With r2SCAN, we obtain for rhombohedral BiCaBa2O6 [R-3] a volume of 16.2 Å^3/atom.

With r²SCAN+rVV10, we obtain for spinel CdY2Se4 a volume of 28.5 Å^3/atom.

Calculations on monoclinic rubidium dimolybdate [C2/c] with r2SCAN yield a volume of 19.5 Å^3/atom. Measurements on Rb2Mo2O7 (Ama2) find a volume of 17.76 Å³/atom (293 K, diffraction).

Calculations on orthorhombic Sm2Pr2O4Se3 [Amm2] with HSE06 yield a volume of 19.8 Å^3/atom.

With PBE, we obtain for BaYBi [I4/mmm] a volume of 38.1 Å^3/atom.

Calculations on monoclinic PtRuZr2As2 [P2_1/m] with PBEsol yield a volume of 16.5 Å^3/atom.

With r2SCAN, we obtain for rhombohedral AlRu4Si3 [R3] a volume of 13.1 Å^3/atom.

With r²SCAN+rVV10, we obtain for rhombohedral SnLi2PoO6 [R3] a volume of 10.9 Å^3/atom.